Calculations on P substituting for Si in ZrPtSi (F-43m) (1 in 8) with rev-vdW-DF2 yield a computed widest gap near the Fermi level of 1.464 eV and a computed gap between filled and empty levels of 0.000 eV.
Calculations on a neutral S vacancy in KBiS2 (R-3m) (28-atom cell) with DFT (PBEsol) yield a computed widest gap near the Fermi level of 1.016 eV and a computed gap between filled and empty levels of 1.016 eV. Experiment gives KBiS2 (R-3m) an optical gap of 1.55 eV (at room temperature, by diffuse reflectance, on a powder).
With DFT (r2SCAN), we obtain for trigonal YAl3N4 (P3m1, No. 156) a computed widest gap near the Fermi level of 2.749 eV and a computed gap between filled and empty levels of 2.749 eV.
With RPBE, we obtain for a neutral mercury-on-selenium antisite in trigonal Hg3Zn2CdS3Se3 (P31m, No. 157) (periodic cell with 36 atoms) a computed widest gap near the Fermi level of 0.246 eV and a computed gap between filled and empty levels of 0.180 eV.
With DFT (r2SCAN), we obtain for cadmium incorporated on the gallium sublattice (site 1 of 4) in orthorhombic Ga4Al2P5As (Pmm2, No. 25) (Cd doping level: 12.5%) a computed widest gap near the Fermi level of 1.619 eV and a computed gap between filled and empty levels of 0.000 eV.
Calculations on oxygen incorporated on the nitrogen sublattice (next to 4 Ga) in monoclinic Ga3AlN2P2 (Cm, No. 8) (1/8 substitution) with r2SCAN+D4 yield a computed widest gap near the Fermi level of 0.608 eV and a computed gap between filled and empty levels of 0.000 eV.
Calculations on monoclinic CdZn3S2Se2 (Cm, No. 8) (at a (11-20) biaxial strain of +2.4%, indices referred to the ordered structure's axes) with HSE06@PBE yield a computed widest gap near the Fermi level of 2.013 eV and a computed gap between filled and empty levels of 2.013 eV.
Calculations on monoclinic SnSi4Ge5 (Cm, No. 8) with HSEsol yield a computed widest gap near the Fermi level of 0.871 eV and a computed gap between filled and empty levels of 0.871 eV.
Calculations on a neutral Li interstitial in SiGe (Imm2) (under -1.2% of biaxial strain in the (110) plane, 32-atom cell) with DFT (PBEsol) yield a computed widest gap near the Fermi level of 0.351 eV and a computed gap between filled and empty levels of 0.000 eV. When Si0.5Ge0.5 (alloy, amorphous) is measured, the optical gap is 1.45 eV (film, hydrogenated a-Si,Ge:H, about 50 at.% Ge, glow discharge, Tauc plot).
Calculations on monoclinic hafnium titanate (HfTiO4) (C2/m, No. 12) with HSEsol yield a computed widest gap near the Fermi level of 4.736 eV and a computed gap between filled and empty levels of 4.736 eV. Experiment gives HfTiO4 (orthorhombic, Pbcn) an optical gap of 3.42 eV (film, annealed, indirect allowed transition, XPS Hf:Ti 0.38:0.62, optical absorption).
With DFT (PBEsol), we obtain for a neutral oxygen vacancy in rutile germanium dioxide (biaxial ε∥ = -2% on (001), 24 atoms/cell) a computed widest gap near the Fermi level of 2.232 eV and a computed gap between filled and empty levels of 2.232 eV. In the lab, undoped GeO2 (rutile, P42/mnm) shows a band gap of 4.68 eV.
Calculations on rhombohedral SrHfC3N6 (R3, No. 146) with HSE06@PBE yield a computed widest gap near the Fermi level of 4.975 eV and a computed gap between filled and empty levels of 4.975 eV.